With PBE+D3(BJ), we obtain for tantalum pentachloride (P2$_1$/c, no. 14) (remark: without LO-TO splitting) a top optical phonon of 410 cm⁻¹.
Calculations on wurtzite zinc sulfide with PBEsol (remark: without LO-TO splitting) yield a top optical phonon of 337 cm⁻¹. When ZnS (F-43m) is measured, the highest zone-centre phonon is 277 cm⁻¹ (Raman scattering at room temperature).
Calculations on copper aluminum oxide (P4mm, no. 99) with PBE (remark: without LO-TO splitting) yield a top optical phonon of 803 cm⁻¹. Experimentally, CuAlO2 (delafossite 3R, R-3m) has a highest zone-centre phonon of 773 cm⁻¹ (powder, 300 K, Raman spectroscopy).
Calculations on B$_3$N$_2$P (Imm2, no. 44) (+3% shear strain between [001] and [100]) with GFN1-xTB (tight binding) (remark: without LO-TO splitting) yield a top optical phonon of 983 cm⁻¹.
Calculations on rubidium hexafluorozirconate (P-3m1, no. 164) with PBE (remark: without LO-TO splitting) yield a top optical phonon of 554 cm⁻¹.
With LDA, we obtain for ideal beta-cristobalite silica (+1.2% uniaxial strain along [111]) (remark: without LO-TO splitting) a top optical phonon of 1176 cm⁻¹. As measured, unstrained SiO2 (P42/mnm) has a highest zone-centre phonon of 966.2 cm⁻¹ (Raman).
Calculations on Sr$_2$CP$_2$Cl$_2$ (C2/m, no. 12) (-3% biaxial strain in the (001) plane) with PW91 (remark: without LO-TO splitting) yield a top optical phonon of 1286 cm⁻¹.
With PET-OMat-S (machine-learned potential), we obtain for a sheet of titanium tribromide (remark: without LO-TO splitting) a top optical phonon of 296 cm⁻¹.
Calculations on RuNiAl2 (P4/mmm) with MACE-MPA-0 (machine-learned potential) (remark: without LO-TO splitting) yield a top optical phonon of 375 cm⁻¹.
Calculations on BaCaTi2O6 (I-42m) with PBEsol (remark: without LO-TO splitting) yield a top optical phonon of 784 cm⁻¹.
Calculations on ordered RbTa0.5Nb0.5O3 (Pm) with MACE-MPA-0+D3(BJ) (machine-learned potential) (remark: without LO-TO splitting) yield a top optical phonon of 824 cm⁻¹.
With PBEsol, we obtain for V$_4$C$_3$Si (P6$_3$/mmc, no. 194) (remark: without LO-TO splitting) a top optical phonon of 725 cm⁻¹.
Calculations on ZnMg$_2$O$_3$ (I4/mmm, no. 139) (-1.6% uniaxial strain along [100]) with rigid-ion Morse (force field) (remark: without LO-TO splitting) yield a top optical phonon of 653 cm⁻¹.
With PET-OMat-S (machine-learned potential), we obtain for InBP$_2$ (R3m, no. 160) (remark: without LO-TO splitting) a top optical phonon of 703 cm⁻¹.
With PET-OMAD-S (machine-learned potential), we obtain for Li3Ge (Fm-3m) (remark: without LO-TO splitting) a top optical phonon of 389 cm⁻¹.
Calculations on ZrPbO$_2$Se (P4/mmm, no. 123) (at 2.5 GPa) with PET-OMat-S (machine-learned potential) (remark: without LO-TO splitting) yield a top optical phonon of 405 cm⁻¹.
Calculations on magnesium sulfide (P6$_3$mc, no. 186) with PBEsol (remark: without LO-TO splitting) yield a top optical phonon of 394 cm⁻¹. In experiments on MgS (Fm-3m), the highest zone-centre phonon is 240 cm⁻¹ (infrared spectroscopy).
Calculations on RuHfSr$_2$O$_6$ (P4/mmm, no. 123) with SevenNet-0 (machine-learned potential) (remark: without LO-TO splitting) yield a top optical phonon of 703 cm⁻¹.
Calculations on Cd5SeTe4 (R3m) with PET-OMat-S (machine-learned potential) (remark: without LO-TO splitting) yield a top optical phonon of 172 cm⁻¹.
Calculations on B27 titanium monosilicide (+3% uniaxial strain along [010]) with MACE-MPA-0 (machine-learned potential) (remark: without LO-TO splitting) yield a top optical phonon of 384 cm⁻¹.
With PBE, we obtain for YSc2InN4 (I-4m2) (+2% biaxial strain in the (001) plane) (remark: without LO-TO splitting) a top optical phonon of 523 cm⁻¹.
Calculations on In3PAs2 (P3m1) (+2% uniaxial strain along [0001]) with GFN1-xTB (tight binding) (remark: without LO-TO splitting) yield a top optical phonon of 325 cm⁻¹.
With GFN1-xTB (tight binding), we obtain for SnSi$_4$C$_5$ (R3m, no. 160) (remark: without LO-TO splitting) a top optical phonon of 877 cm⁻¹.
With PET-MAD-S 1.6 (machine-learned potential), we obtain for GaAuS$_2$ (P3m1, no. 156) (remark: without LO-TO splitting) a top optical phonon of 406 cm⁻¹.
Calculations on CaHBr (P4/nmm) (+1% biaxial strain in the (001) plane) with r2SCAN+D3(BJ) (remark: without LO-TO splitting) yield a top optical phonon of 1036 cm⁻¹.
With MACE-MPA-0+D3(BJ) (machine-learned potential), we obtain for Zn$_5$Mg$_3$Te$_8$ (Pm, no. 6) (remark: without LO-TO splitting) a top optical phonon of 271 cm⁻¹.
Calculations on rock-salt ScN (Fm-3m) with PBE (remark: without LO-TO splitting) yield a top optical phonon of 283 cm⁻¹. Measurements on ScN (Fm-3m) find a highest zone-centre phonon of 340.7 cm⁻¹ (film, spectroscopic ellipsometry).
With PBEsol, we obtain for gallium antimonide (P4/mmm, no. 123) (remark: without LO-TO splitting) a top optical phonon of 106 cm⁻¹. Experimentally, GaSb (zinc blende, F-43m) has a highest zone-centre phonon of 225.6 cm⁻¹ (Raman scattering).
Calculations on yttrium tantalate (P-4m2, no. 115) with MACE-MPA-0 (machine-learned potential) (remark: without LO-TO splitting) yield a top optical phonon of 655 cm⁻¹. Measurements on YTaO4 (M fergusonite (monoclinic)) find a highest zone-centre phonon of 825 cm⁻¹ (Raman-active modes only, Raman spectroscopy).
With PBEsol, we obtain for MoSnNa$_2$O$_6$ (R-3, no. 148) (remark: without LO-TO splitting) a top optical phonon of 864 cm⁻¹.
Calculations on SnPb$_4$Te$_5$ (C2/m, no. 12) with MACE-MPA-0 (machine-learned potential) (remark: without LO-TO splitting) yield a top optical phonon of 107 cm⁻¹.
With PBE, we obtain for BaNa$_2$Si$_4$ (Ima2, no. 46) (remark: without LO-TO splitting) a top optical phonon of 480 cm⁻¹.